Compound; Space group; Case; Theory; Remark; Result; observed
tetragonal AsLiMgS4; I-4, No. 82; -; DFT-r2SCAN; -; volume per atom 23.8 Å^3/atom; -
Li6Mg3CrGe2O12; P1; -; r2SCAN+U; -; "shear modulus 43 GPa; elastic modulus (E) 111 GPa"; -
MoO3; P63/mcm; -; r2SCAN+U; -; total magnetic moment per atom 0.00 μ_B/atom; -
monoclinic Ga5InN6; Cm, No. 8; temperature: 300; Boltzmann equation in PET-MAD, on a structure that the potential relaxed and DFT didn't; -; "κ_C/(κ_P + κ_C) at 300 K (phonon BTE, ML potential) 0.14 %; relative contribution of four-phonon processes to the scattering of heat-carrying modes at 300 K, from the Boltzmann transport equation with a machine-learned potential 5.3 %; κ-weighted median phonon MFP (MLIP, BTE, 300 K) 247.2 nm; a-axis lattice thermal conductivity at 300 K (BTE, machine-learned potential) 63.95 W/(m·K); BTE-calculated LTC along the b axis at 300 K using a machine-learning force field (MLFF) 102.12 W/(m·K); lattice thermal conductivity along the c axis at 300 K (BTE, MLIP) 93.06 W/(m·K)"; -
Zr5IrSb3; P63/mcm; (21-30) surface; DFT-r2SCAN; -; workfunction 3.81 eV; -
trigonal AlCaGe2Zn; P3m1, No. 156; spin-orbit: if heavy; anisotropic Eliashberg theory in r2SCAN; -; anisotropic Eliashberg T_c (r2SCAN, with any spin-orbit correction) 0.2 K; -
SrIn2AsP; P63mc; -; G0W0@r2SCAN (with r2SCAN's spin-orbit coupling added); -; "calculated G0W0+SOC direct band gap 0.75 eV; calculated E_g,dir − E_g (G0W0+SOC) 0.00 eV"; -
cubic Ge3Nb12Sb(311); Fm-3, No. 202; -; DFT-r2SCAN; -; specific surface energy 2.04 J/m2; -
MnFeNS; Pna21; -; DFT-r2SCAN; -; volume per atom 14.9 Å^3/atom; -
orthorhombic Cd3GaSSbSe2; Pmm2, No. 25; -; DFT-r2SCAN; -; "mass per unit volume 5.33 g/cc; cohesive energy 2.68 eV/atom"; -
CdB4N4; P-6m2; -; r2SCAN+rVV10, from the optical spectrum; -; ω_p,intra 3.23 eV; -
ScIrAl; Cmcm; (021) surface; DFT-r2SCAN; -; workfunction 3.41 eV; -
monoclinic tungsten(IV) oxide; -; -; r2SCAN+U; -; "MFP above which phonons contribute half of κ_L at 300 K from the Boltzmann transport equation with r²SCAN+U 59.1 nm; Γ_4ph/Γ_total of heat-carrying phonons at 300 K (r2SCAN+U, BTE) 3.6 %"; -
orthorhombic magnesium thioaluminate; Imma, No. 74; -; DFT-r2SCAN; -; "shear modulus 48 GPa; elastic modulus (E) 123 GPa"; -
cubic MgPdSn; F-43m, No. 216; -; DFT-r2SCAN; -; volume per atom 20.8 Å^3/atom; -
orthorhombic O6Sn2Zr; Pca2_1, No. 29; -; DFT-r2SCAN; -; "shear modulus 83 GPa; elastic modulus (E) 217 GPa"; -
V3CoBe3B2; P-62m; -; DFT-r2SCAN; -; total magnetic moment per atom 0.00 μ_B/atom; -
orthorhombic AsGeTe; Pnna, No. 52; temperature: 300; r2SCAN+rVV10; -; "highest principal lattice thermal conductivity (LTC) at 300 K from an r2SCAN phonon BTE calculation 3.29 W/(m·K); direction-averaged phonon thermal conductivity of the isotopically pure crystal at 300 K from the Boltzmann transport equation with r2SCAN 2.35 W/(m·K); four-phonon contribution to the total scattering rate of heat-carrying phonons at 300 K (BTE, r2SCAN) 10.9 %; phonon mean free path at 50% cumulative lattice thermal conductivity at 300 K (BTE, r2SCAN) 37.6 nm; lattice thermal conductivity along the a axis at 300 K from the Boltzmann transport equation with r2SCAN 3.29 W/(m·K); κ_ph(300 K) parallel to b from the Peierls–Boltzmann equation at the r²SCAN level 3.00 W/(m·K)"; -
KNaLiP7; Pbca; -; DFT-r2SCAN; -; "mass per unit volume 1.97 g/cc; signed distance to the hull of all other phases (positive above) 18 meV per atom; cohesive energy 3.16 eV/atom"; -
NaAuGa2S4; Cm; -; r2SCANh; without LO-TO splitting; highest phonon wavenumber at q = 0 (without LO–TO splitting) 411 cm^-1; -
orthorhombic GaNaTe2; Pmc2_1, No. 26; -; r2SCAN, of the electrons alone, at long wavelengths; -; "birefringence magnitude 0.342; refractive index n 2.410"; -
rhombohedral Mg7N16Ti9; R-3m, No. 166; -; r2SCAN, harmonic; -; "lowest optical phonon frequency ω_opt(Γ) in r2SCAN (< 0 if imaginary) 86 cm^-1; r2SCAN wavenumber of the highest optical mode at Γ excluding the non-analytical term 698 cm^-1; DFT (r2SCAN) frequency of the lowest-lying period-doubling lattice mode (imaginary taken as negative) 73 cm^-1; r2SCAN most negative phonon frequency (0 if no imaginary modes) 0 cm^-1; highest lattice vibrational frequency from the r2SCAN meta-GGA 698 cm^-1; average phonon frequency (r2SCAN) 407 cm^-1"; -
orthorhombic BiNaSnZn; P2_12_12_1, No. 19; -; DFT-r2SCAN; -; total magnetic moment per atom 0.00 μ_B/atom; -
trigonal Ag2Al3Ga; P-3m1, No. 164; -; DFT-r2SCAN; -; "mass per unit volume 6.13 g/cc; cohesive energy 3.21 eV/atom; D(E_F) 0.338 per eV per atom"; -
orthorhombic Ag2BaGeTe4(301); I222, No. 23; -; r2SCAN+rVV10; -; specific surface energy 0.46 J/m2; -
zinc rhodate spinel; -; -; DFT-r2SCAN; -; volume per atom 11.1 Å^3/atom; volume 11.12 Å³/atom (diffraction)
monoclinic potassium dititanate; C2/m, No. 12; -; DFT-r2SCAN; -; enthalpy of formation -2.91 eV/atom; -
CsAgIn2Te4; C2/c; temperature: 300; r2SCAN+rVV10; -; κ_L along c at 300 K (r2SCAN-BTE) 0.26 W/(m·K); -
trigonal AlCsHg2Te4(0001); P3_121, No. 152; -; DFT-r2SCAN; -; specific surface energy 0.14 J/m2; -
monoclinic GeO5TaTl; C2/c, No. 15; -; DFT-r2SCAN; -; enthalpy of formation -2.17 eV/atom; -
trigonal N3Sc2Ti; P-3m1, No. 164; double counting: following, bands: r2scan, kelvin: 600, wavelength: 633; r2SCAN+DMFT at 600 K with no U on the anions, paramagnetic, from the conductivity under 0.5 eV; -; ħω_p (DMFT, σ(ω) integrated from 0 to 0.5 eV) 4.31 eV; -
defect chalcopyrite CdAl2S4; I-4; -; r2SCAN, at 300 K with vibrations; -; r2SCAN volume at 300 K including vibrational effects 22.93 Å^3/atom; volume 22.82 Å³/atom (diffraction)